First-principles data

| Formula | Space group | System | Functional | Computed Eg [eV] | experiment |
|---|---|---|---|---|---|
| W2B3 | Imm2 | (100) surface, 7.6 Å film | r2SCAN | 0.00 | - |
| trigonal Ga6SbAs5 | #157 | (10-10)-oriented surface, film 18.2 angstroms in thickness | HSE06@PBE | 1.32 | - |
| tetragonal Ti3Au5 | #123 | - | PBEsol+DMFT | 0.00 | - |
| Y2CoAl4Ge2 | - | thin film exposing the (001) face, ~10 Å thick, indexed on the ordered crystal's axes, outermost Y replaced by Sc | BEEF-vdW | 0.00 | - |
| Ta2WTiC4 | - | (100) film, about 9 Å thick, with Zr for the outermost Ti | MS-B86bl | 0.00 | - |
| rhombohedral Sc2BiTe | #166 | - | HSE06 | 0.00 | - |
| monoclinic Bi3PS3 | #11 | (010)-oriented surface, film 6.1 angstroms in thickness | r2SCAN | 0.00 | - |
| MgCd3STe3 | P3m1 | (11-20) surface, 4.5 Å film | r2SCAN | 2.89 | - |
| tetragonal IrCo | #141 | - | r2SCAN | 0.00 | - |
| Au3Ag6In2 | - | thin film exposing the (001) face, ~10 Å thick, indexed on the ordered crystal's axes, outermost Ag replaced by Bi | HISS | 0.00 | - |
| trigonal SrMg2H6 | #162 | - | LAK | 3.53 | - |
| BiSb3Te6 | - | thin film exposing the (010) face, approximately 8 Å thick, indexed in the unit cell of the ordered structure | TASK | 0.99 | - |
| tetragonal NbPd2 | #139 | (100)-oriented surface, film 8.4 angstroms in thickness | r2SCAN | 0.00 | - |
| tetragonal CaSc2In3 | #123 | - | HSE06 | 0.00 | - |
| tetragonal BaSrZr2O6 | #121 | (100)-oriented surface, film 8.7 angstroms in thickness | PBE0@PBE | 5.98 | - |
| scheelite-type scandium vanadate | - | (001)-oriented surface, film 7.9 angstroms in thickness | LDA | 2.46 | bulk ScVO4 (I41/amd): optical gap 3.49 eV (77 K, lowest band of the luminescence excitation spectrum) |